Q: What does r²SCAN+rVV10 give for Cu2 Mn1 Te2 (P-4m2)?
A: The E_form is -0.1 eV atom⁻¹.

Task: estimate the r2SCAN meta-GGA result for Mg4Se3 (P-43m).
Answer: E_form -1.0 eV atom⁻¹

Task: estimate the r²SCAN+U result for manganese orthogermanate (I-42d).
Answer: E_form -2.0 eV atom⁻¹

Q: What does r2SCAN meta-GGA give for Al2 Mg1 N4 Si1 (Pc)?
A: The E_form is -1.5 eV atom⁻¹.

Task: estimate the HSE06 hybrid DFT result for Al1 In1 N2 (I-42d).
Answer: E_form -0.7 eV atom⁻¹

Task: estimate the r2SCAN meta-GGA result for magnesium fluorosilicate (P42nm).
Answer: E_form -3.6 eV atom⁻¹

Task: estimate the HSE06+D3 result for NaSbS2 (Pna21).
Answer: E_form -0.7 eV atom⁻¹

Task: estimate the r²SCAN+rVV10 result for löllingite (iron diarsenide).
Answer: E_form -0.2 eV atom⁻¹
In experiments on it, the formation enthalpy is -86 kJ/mol (powder, high-temperature calorimetry by Stolyarova).